intermetallic NiAgCu6 [No. 25], under biaxial strain of +2% in the (010) plane; MACE-MPA-0 (machine-learned potential); strain energy: 7.366 meV/atom; mean in-plane stress σ∥ (positive = tensile): 4.389 GPa
SnGe3S4 [Pmmm], at 0.5 GPa; r2SCAN meta-GGA; first-shell Sn bond distance (max.): 2.821 Å; volume change: -0.735 %
VMo2NbSe8 (vanadium molybdenum niobium selenide) [No. 10]; DFT (PBEsol); density of states N(E) averaged over approximately EF ± 0.4 eV: 0.704 states/eV per atom
NaBaTiBiO6 [No. 216], under biaxial strain of +1% in the (001) plane; DFT (PBEsol); mean atomic volume: 13.4 Å³ per atom
Ag3BiSe4 (silver bismuth selenide) [No. 121], under biaxial strain of -2.4% in the (001) plane; r2SCAN meta-GGA; a-axis lattice constant: 5.957 Å; unit-cell edge length c: 12.62 Å; mass density: 6.290 g/cm3; ⟨dNN⟩: 2.620 Å; min. Se–1NN distance: 2.607 Å; first-shell Se bond distance (max.): 2.709 Å
BiOF [R-3m], at 3 GPa; HSE06 hybrid DFT; calculated minimum vertical band gap: 4.485 eV [experimental value: BiOF (P4/nmm) at ambient pressure: band gap = 3.64 eV (optical gap)]
Al2B3N3P2 [No. 119]; PET-OMat-S (machine-learned potential); bulk modulus B0: 180 GPa
CuPt-ordered InP0.5As0.5; r2SCAN meta-GGA; G_VRH: 31.69 GPa; E_VRH: 81.44 GPa; energy relative to the P3m1 phase: -6.21 meV/atom; Poisson's ratio (Voigt–Reuss–Hill average): 0.285; calculated Vickers hardness (empirical relation): 4.785 GPa